Simulation summary

Ti4InSiC2 (P-6m2, no. 187)
functional: HSE12s
calculated band gap: 0.0 eV

silver orthovanadate (Imm2, no. 44)
functional: HSE06 hybrid DFT
calculated band gap: 1.6 eV

Ag2CaGe (Fm-3m, no. 225)
functional: HSEsol
calculated band gap: 0.0 eV

Mg2MnCdSeTe3 (Pm, no. 6), constrained to the Mg2CdHgSeTe3 lattice
functional: HSE06 hybrid DFT
calculated band gap: 2.0 eV

simple hexagonal tin
functional: SOGGA
calculated band gap: 0.0 eV
measured: Sn (α): band gap = 0.0 eV (300 K, direct)

Mn2CoS2O4 (Cm), +1.6% uniaxial strain along [010]
functional: HSE06 hybrid DFT
calculated band gap: 0.0 eV

CeAuOS (Cmme), +5.4% shear strain between [010] and [001]
functional: PBEsol+SOC
calculated band gap: 0.0 eV

PtTi (R-3m)
functional: LDA (VWN)
calculated band gap: 0.0 eV

InGaO3 II, sheared by +3.38% between the [11-20] and [0001] axes
functional: DFT (PBEsol)
calculated band gap: 1.5 eV
measured: unstrained InGaO3 (β-Ga2O3 type, C2/m): band gap = 3.3 eV (approximate)

Hf6Al2PN (C2/m)
functional: HSE06 hybrid DFT
calculated band gap: 0.0 eV

C6H6N2O4S (Cc, no. 9), under 1.5 GPa
functional: M06-HF
calculated band gap: 9.3 eV

NpSn3 (Pm-3m)
functional: PBEsol+SOC
calculated band gap: 0.0 eV
measured: band gap = 0 eV (a metal, no gap)

Sr2NiReO6 (Fm-3m, no. 225)
functional: r2SCAN meta-GGA
calculated band gap: 0.0 eV

RuFeP4 (P2/m, no. 10), (001) biaxial strain, ε = +2%
functional: r2SCAN+rVV10
calculated band gap: 0.4 eV

Rb2NiBrCl2I (Amm2, no. 38), constrained to the Rb2PdBrCl2I lattice
functional: M08-SO
calculated band gap: 5.6 eV

FeRh3 (P63/mmc, no. 194), constrained to the NbRh3 lattice
functional: DFT (PBEsol)
calculated band gap: 0.0 eV

ZnSnAsP (I212121, no. 24), +3.6% [100] uniaxial strain
functional: GW (G0W0@r2SCAN)
calculated band gap: 1.0 eV

HfZrVS6 (P3m1, no. 156)
functional: HSE06 hybrid DFT
calculated band gap: 0.3 eV

In3P2Sb (I4/mmm, no. 139), under 1 GPa
functional: vdW-DF2
calculated band gap: 0.0 eV

AgAu4Sn (F-43m)
functional: HSE12s
calculated band gap: 0.0 eV

Al2TaC2 (Immm)
functional: WC
calculated band gap: 0.0 eV

NiPt2Cu3 (Pmmm, no. 47)
functional: OFR2
calculated band gap: 0.0 eV

Na2BaMnP2O8 (P-3m1, no. 164)
functional: revTPSS
calculated band gap: 2.6 eV

In3AlSb4 (Pmm2, no. 25)
functional: HSE06 hybrid DFT
calculated band gap: 0.7 eV

H6SeSBr2 (R3m)
functional: HSE06+D3
calculated band gap: 5.5 eV

RaIrPtO6 (P-31c)
functional: HSE06 hybrid DFT
remark: doubtful: the run may have ended in a false, metastable or unconverged electronic or spin state
calculated band gap: 0.0 eV

WPd12 (Im-3, no. 204)
functional: r2SCAN-L
calculated band gap: 0.0 eV

Al2NP (R3m, no. 160), (10-10) biaxial strain, ε = +1.6%
functional: AK13
calculated band gap: 0.4 eV

Co4Sb4SeS3 (R3, no. 146), constrained to the Ir4Sb4SeS3 lattice
functional: vdW-DF2
calculated band gap: 0.6 eV

Ti3Nb3Pb2 (R32, no. 155), constrained to the Ti3Nb3Pt2 lattice
functional: DFT-LDA
calculated band gap: 0.0 eV

hcp cobalt (P63/mmc, no. 194), up-up-down-down spin configuration
functional: AM05
calculated band gap: 0.0 eV
measured: Co (P63/mmc): band gap = 0 eV (a metal, no gap)

TaCoSe5 (Cmcm), on the lattice of TaCoTe5
functional: HSE03
calculated band gap: 0.0 eV